Calculated properties

Q: What does DFT (PBE) give for scandium oxide (Sc2O3) (Pbcn, No. 60) (constrained to the Y2O3 lattice)?
A: The calculated electronic band gap is 3.31 eV.
Experimentally, unstrained Sc2O3 (cubic, Ia-3) has a band gap of 6.0 eV.

Q: What does DFT (PBEsol) give for cubic SrTiO3 (P = 4 GPa) (remark: doubtful)?
A: The static dielectric constant κ is 551.8.
In the lab, SrTiO3 (Pm-3m) at ambient pressure shows a static permittivity of 300 (microwave).

Q: What does PET-OMAD-S (machine-learned potential) give for GePbC (P3m1, No. 156)?
A: The lowest optical phonon frequency at Γ (imaginary shown as negative) is 31.05 cm^-1.

Q: What does DFT-LDA give for beta-InSe (P6_3/mmc, No. 194)?
A: The lowest optical phonon frequency at Γ (imaginary shown as negative) is 22.08 cm^-1.

Task: estimate the DFT (PBE) result for Ti4CrBi2 intermetallic (I4/mcm, No. 140).
Answer: cell parameter a 10.56 Å and unit-cell parameter c 5.099 Å
Measurements on Ti4CrBi2 (I4/mcm) find a = 10.516 Å (X-ray diffraction).

Q: What does r2SCAN meta-GGA give for PtMn intermetallic (P4/mmm, No. 123)?
A: The enthalpy of formation is -0.75 eV/atom.

Q: What does DFT (PBEsol) give for wurtzite ZnSe (P6_3mc, No. 186) (biaxially strained by +0.75% in the (0001) plane)?
A: The lowest optical phonon frequency at Γ (imaginary shown as negative) is 52.56 cm^-1.

Task: estimate the DFT (PBEsol) result for NaHV2O6 (R3, No. 146).
Answer: crystal density 3.425 g cm⁻³, ⟨dNN⟩ 1.690 Å, cell parameter a 4.771 Å, unit-cell parameter c 16.37 Å and avg. NN distance at the Na site (6 neighbors) 2.412 Å

Q: What does rev-vdW-DF2 give for ordered GeS0.5Se0.25Te0.25 (Pm, No. 6) (biaxially strained by +3% in the (001) plane)?
A: The cell parameter a is 4.594 Å, the unit cell dimension b is 3.990 Å, the unit-cell parameter c is 10.72 Å, the crystal density is 4.744 g cm⁻³, the ⟨dNN⟩ is 2.516 Å and the smallest first-neighbour distance of sulfur is 2.417 Å.

Task: estimate the PBE+D3(BJ) result for LiCd2 intermetallic (P6/mmm, No. 191).
Answer: density of states within about 0.2 eV of the Fermi energy 0.278 states/eV per atom and average vF 10.85 10⁵ m/s

Task: estimate the PET-MAD-S 1.6+D3(BJ) (machine-learned potential) result for B4N3As (P-6m2, No. 187).
Answer: cell volume per atom 11.9 A^3/atom

Q: What does DFT-LDA give for TaMnRuAl intermetallic (F-43m, No. 216) (biaxially strained by -1.5% in the (001) plane)?
A: The cell volume per atom is 13.2 A^3/atom.